Simulation summary

- Mn2FeN2 in I4/mmm: r2SCAN volume 10.3 Å³/atom
- LaNb2Ge2 in I4/mmm: r2SCAN volume 20.9 Å³/atom
- C8H9BrN2O4 in P-1: r2SCAN+rVV10 volume 10.0 Å³/atom [lab value: volume = 10.47 Å³/atom (100 K, diffraction)]
- EuAu3 in Cmcm: r2SCAN volume 22.0 Å³/atom